First-principles data

According to DFT-r2SCAN, hexagonal Al2 N1 (P63/mmc) has a V/N of 10.8 A^3/atom.
According to DFT-r2SCAN, hexagonal B1 Fe9 (P63/mmc) has a V/N of 11.0 A^3/atom.
At the DFT-r2SCAN level, Ba3La2Sb4 (P63/mcm) shows a V/N of 37.1 A^3/atom.
At the DFT-HSE06 level, tetragonal Co1 K1 O2 (I-42d) shows a V/N of 15.1 A^3/atom. In experiments on Co1 K1 O2 (P4/nmm), the volume is 14.36 Å³/atom (diffraction).
According to r2SCAN+rVV10, rhombohedral Bi4 Fe2 O9 (R3) has a V/N of 15.1 A^3/atom.
According to DFT-r2SCAN, trigonal C1 V1 Zn1 (P-3) has a V/N of 11.8 A^3/atom.
At the DFT-r2SCAN level, tetragonal Ga3 O6 Y1 (I41/acd) shows a V/N of 11.3 A^3/atom.
At the r2SCAN+U level, monoclinic Li1 Mn3 O8 Y1 (Cm) shows a V/N of 11.0 A^3/atom.